First-principles data

1. (110)-oriented CaZnIn<sub>4</sub> surface [Cmcm], 8.6 Å film: HISS (remark: doubtful: it includes the strain energy of another functional's geometry) surface energy σ 0.6 J m⁻²
2. TiNb<sub>2</sub>Mo<sub>3</sub> [Cmm2], neutral vacant molybdenum site (Va<sub>Mo</sub>) (next to 8 Mo), 24-atom cell, from the pure elements: WC (remark: doubtful: it includes the strain energy of another functional's geometry) E<sub>f</sub> 3.8 eV
3. Ca<sub>6</sub>CuPdGa<sub>6</sub>Sn<sub>4</sub> [P-62m]: rMS-RPBEl (remark: doubtful: it includes the strain energy of another functional's geometry) ΔH<sub>mix</sub> relative to Ca<sub>3</sub>PdGa<sub>3</sub>Sn<sub>2</sub> (P-62m) and Ca<sub>3</sub>CuGa<sub>3</sub>Sn<sub>2</sub> (P-62m) -3.903 meV per atom
4. (101)-oriented KGaPo<sub>2</sub> surface [I4/mcm], 5.5 Å film: hybrid DFT (HSE06) calculated minimum direct band gap 2.248 eV
5. Hf<sub>2</sub>TiSe<sub>2</sub>Te<sub>4</sub>, neutral titanium on the tellurium site (Ti<sub>Te</sub>) (next to 3 Hf) in a sheet, 27-atom cell, from the pure elements: hybrid DFT (HSE06) (remark: doubtful: it includes the strain energy of another functional's geometry) E<sub>f</sub> 3.9 eV
6. NbMo2Si6 [C222], neutral Nb-on-Mo antisite, 36-atom cell: AM05 average DOS within approximately ±0.4 eV of the Fermi level 0.286 states/eV per atom
7. (110)-oriented Fr<sub>5</sub>HF<sub>4</sub> surface [I4/m], 13.7 Å film: r2SCAN+D4+SOC surface energy σ 0.3 J m⁻²
8. Cd<sub>2</sub>Zn<sub>3</sub>S<sub>2</sub>Te<sub>3</sub> [Cm], indium-on-cadmium substitution (In<sub>Cd</sub>) (next to 4 Te), 1 in 6: SevenNet-0 (machine-learned potential) substitution energy E<sub>sub</sub> 0.0 eV
9. MnNi3Ga2 [P-3m1]: DFT (LDA) total magnetic moment per atom 0.6 μ_B/atom
10. CsRbMgSn [Amm2], neutral Mg vacancy, 32-atom cell, from the pure elements: r2SCAN+D3(BJ) E<sub>f</sub> 1.5 eV
11. Li2PdI6, Mg on the Li site (Mg(Li)) in a sheet, on 1 of 8 sublattice sites: HISS (remark: doubtful: differences from other cells or methods may come from unequal k-meshes, smearings or other settings) calculated maximum bandgap in the neighbourhood of the Fermi energy 0.856 eV, calculated highest occupied to lowest unoccupied eigenvalue gap 0.288 eV, largest single-site spin moment (m<sub>max</sub>) 0.435 Bohr magnetons
12. Ga<sub>3</sub>AlP<sub>3</sub>Sb [R3m], neutral vacant antimony site (Va<sub>Sb</sub>), 32-atom cell, from the pure elements: SevenNet-l3i5 (machine-learned potential) E<sub>f</sub> 1.2 eV
13. (10-10)-oriented ZrNiAl surface [P-62m], 5.9 Å film: DFT (r2SCAN) surface energy σ 2.3 J m⁻²
14. Li<sub>2</sub>CdSiS<sub>4</sub> [I-4]: HISS calculated VBM–CBM gap 4.9 eV [experiment: Li2CdSiS4 (Pmn21): band gap 3.76 eV]
15. Fr<sub>3</sub>Bi [Fm-3m]: DFT (PBEsol) formation enthalpy -0.3 eV/atom
16. Sc2HfPd3Ge3 [Amm2], (110) surface, 7.3 Å film: r2SCAN+SOC (remark: doubtful: it includes the strain energy of another functional's geometry) surface energy σ 1.8 J m⁻²
17. Rb<sub>2</sub>K<sub>2</sub>HgP<sub>2</sub> [R-3m], arsenic-on-phosphorus substitution (As<sub>P</sub>), 1 in 8: DFT (r2SCAN) unit-cell parameter a 5.747 Å, unit-cell parameter c 28.17 Å, average distance from the impurity site to its closest neighbour 2.485 Å, ΔV<sub>atom</sub>/V<sub>atom</sub> 0.835 %
18. NaNiO6I [P312], (11-20) surface, 7.4 Å film: hybrid DFT (HSE06) average nearest-neighbor distance ⟨d<sub>NN</sub>⟩ 1.863 Å, z<sub>max</sub> − z<sub>min</sub> of the slab's atomic positions 7.685 Å, separation of the closest pair of atoms 1.742 Å
19. Nb<sub>2</sub>TiVS<sub>6</sub>O<sub>2</sub> [C2/m]: hybrid DFT (HSE06) average DOS within approximately ±0.4 eV of the Fermi level 0.113 states/eV per atom, spin polarization near the Fermi level 13.05 %, largest single-site spin moment (m<sub>max</sub>) 1.804 Bohr magnetons
20. Ca<sub>6</sub>Mg<sub>2</sub>N [Fm-3m], neutral vacant nitrogen site (Va<sub>N</sub>), 36-atom cell, from the pure elements: rMS-RPBEl (remark: doubtful: it includes the strain energy of another functional's geometry) E<sub>f</sub> 2.3 eV
21. (100)-oriented Cu<sub>7</sub>GaSi<sub>2</sub> surface [I4/mmm], 4.0 Å film: hybrid DFT (HSE06) average DOS within approximately ±0.2 eV of the Fermi level 0.248 states/eV per atom
22. (110)-oriented La<sub>3</sub>AuS<sub>6</sub> surface [P-1], 3.6 Å film: HISS+SOC electron affinity (EA) 3.9 eV
23. (110)-oriented Hf<sub>4</sub>MnFe<sub>3</sub> surface [P4/mmm], 4.4 Å film: DFT (r2SCAN) (remark: doubtful) surface energy σ 2.0 J m⁻²
24. YScAsTe [Cm]: MACE-MPA-0 (machine-learned potential) isotropic shear modulus μ (Hill approximation) 42.15 GPa, VRH Young's modulus 104.6 GPa, maximum zone-centre phonon frequency ω<sub>max</sub> of the modelled cell 211.2 cm-1, ΔH<sub>mix</sub> relative to Sc<sub>2</sub>AsTe (R-3m) and Y<sub>2</sub>AsTe (R-3m) 16.90 meV per atom, Poisson's ratio (Voigt–Reuss–Hill average) 0.241, longitudinal wave speed c<sub>L</sub> in a polycrystal 4.707 km/s
25. (010)-oriented HfTi<sub>2</sub>Se surface [Cmcm], 14.6 Å film: HISS (remark: doubtful: it includes the strain energy of another functional's geometry) surface energy σ 2.3 J m⁻²
26. Sc<sub>6</sub>Si<sub>2</sub>Te<sub>3</sub>Se [P-1], neutral selenium on the tellurium site (Se<sub>Te</sub>) (site 1 of 2), 36-atom cell: DFT (r2SCAN) average DOS within approximately ±0.4 eV of the Fermi level 0.365 states/eV per atom
27. (100)-oriented NiBi<sub>4</sub> surface [P4/nbm], 9.7 Å film: DFT (PBEsol) average nearest-neighbor distance ⟨d<sub>NN</sub>⟩ 2.664 Å, z<sub>max</sub> − z<sub>min</sub> of the slab's atomic positions 8.519 Å, separation of the closest pair of atoms 2.602 Å
28. MgSc<sub>2</sub>Au [P4/mmm], neutral magnesium on the gold site (Mg<sub>Au</sub>), 32-atom cell: DFT (r2SCAN) average DOS within approximately ±0.4 eV of the Fermi level 0.644 states/eV per atom
29. Ti2Co3Al [Cmmm]: PBEsol+DMFT largest screened d-shell local moment in the paramagnetic phase 0.405 Bohr magnetons, max. d-shell μ<sub>inst</sub> 1.602 Bohr magnetons, effective mass enhancement 1.639
30. Mg4IrPtIn2 [P-6m2], (11-20) surface, 11.5 Å film: hybrid DFT (HSE06) calculated VBM–CBM gap 0.0 eV
31. RhPt2Al4 [R-3m], (10-11) surface, 10.8 Å film: HSE12s average DOS within approximately ±0.2 eV of the Fermi level 0.140 states/eV per atom
32. MnCoAl<sub>12</sub> [Amm2], neutral vacant aluminum site (Va<sub>Al</sub>) (next to 10 Al and 1 Co), 28-atom cell: DFT (PBEsol) average DOS within approximately ±0.4 eV of the Fermi level 0.325 states/eV per atom